| Compound | Space group | Case | experiment | Method | Atomic volume [Å³ per atom] |
|---|---|---|---|---|---|
| silica | I-4m2 | +1.5% (100) biaxial strain | unstrained SiO2 (P3221): volume 12.57 Å³/atom (diffraction) | DFT (PBEsol) | 22 |
| HfMoN2 | P-6m2 | at 9 GPa | - | DFT (PBE) | 11 |
| NaI | Fm-3m | +1% biaxial strain in the (111) plane | unstrained NaI (Fm-3m): volume 33.90 Å³/atom (diffraction) | TPSS | 35 |
| NbMg2Te2 | P63/mmc | - | - | PBE+D3(BJ) | 24 |
| LiY2Zn8In | Pmmm | - | - | DFT (PBE) | 19 |
| Au5Sr | P6/mmm | ε_[0001] = +0.75%, uniaxial | unstrained Au5Sr (P6/mmm): volume 21.10 Å³/atom (diffraction) | DFT (PBE) | 22 |
| Fe4Co3 | R-3m | - | - | EAM (force field) | 11 |
| alpha-quartz germanium dioxide | - | - | volume 13.53 Å³/atom (diffraction) | revPBE+D3 | 14 |
| Sb2OSe2 | P4/nmm | - | - | PBE+D4 | 22 |
| In3ScN4 | P3m1 | - | - | DFT (PBEsol) | 15 |
| Mn6O | P-31m | - | - | DFT (PBEsol) | 10 |
| Sc3InO6 | Pm | - | - | DFT (PBE) | 13 |
| ordered Sn0.5Si0.25Ge0.25O2 | Immm | -0.75% (001) biaxial strain | - | DFT (PBEsol) | 10 |
| AlGaNSb | P3m1 | - | - | DFT-LDA | 18 |
| ZnAg | P4/mmm | - | ZnAg (Pm-3m): volume 15.72 Å³/atom (diffraction) | DFT (PBE) | 16 |
| simple cubic tin | - | - | Sn (I41/amd): volume 27.05 Å³/atom (diffraction) | DFT (PBE) | 29 |